Simulation summary

With PBEsol, we obtain for cubic TiC (P = 9 GPa) a resistivity at 300 K of 10.9 μΩ cm. As measured, TiC (Fm-3m) at ambient pressure has a resistivity of 50 μΩ cm (293 K, density 4.5 g/cm3).
With PBEsol, we obtain for W2Ta [I4/mmm] (keeping the W2Mo lattice) a resistivity at 300 K of 2.9 μΩ cm.
Calculations on Zr2TaHfN4 [P-6m2] with PBEsol yield a resistivity at 300 K of 26.4 μΩ cm.
With PBEsol, we obtain for RhCuAl4 [I422] a resistivity at 300 K of 15.8 μΩ cm.
With PBEsol, we obtain for ZrTi2C3 [I4/mmm] a resistivity at 300 K of 21.4 μΩ cm.
With r2SCAN, we obtain for B2 TiRu (P = 1.5 GPa) a resistivity at 300 K of 5.2 μΩ cm.
With PBEsol, we obtain for HfN [Fm-3m] (keeping the HfC lattice) (remark: doubtful) a resistivity at 300 K of 15.7 μΩ cm. Experimentally, unstrained HfN (Fm-3m) has a resistivity of 33 μΩ cm (295 K, handbook value).
With r2SCAN, we obtain for hcp Mg a resistivity at 300 K of 4.2 μΩ cm. In experiments on Mg (P63/mmc), the resistivity is 4.5 μΩ cm (298 K, 99.8% Mg).
With PBEsol, we obtain for hexagonal NbB2 (uniaxial strain ε = +1% along [11-20]) a resistivity at 300 K of 8.6 μΩ cm. In experiments on unstrained NbB2 (P6/mmm), the resistivity is 12 μΩ cm (298 K, probably sintered sample).
Calculations on Os [P63/mmc] (+1.6% biaxial strain in the (0001) plane, other dimensions held) with PBEsol yield a resistivity at 300 K of 8.2 μΩ cm. As measured, unstrained Os (hcp, P63/mmc) has a resistivity of 9.09 μΩ cm (295 K).
With r2SCAN, we obtain for CuAl [P63/mmc] a resistivity at 300 K of 9.0 μΩ cm. In the lab, CuAl (C2/m) shows a resistivity of 11.4 μΩ cm.
Calculations on Nb2C [P-3m1] (P = 3 GPa) with r2SCAN yield a resistivity at 300 K of 22.3 μΩ cm. Experiment gives Nb2C (hcp, P63/mmc) at ambient pressure a resistivity of 65 μΩ cm (298 K).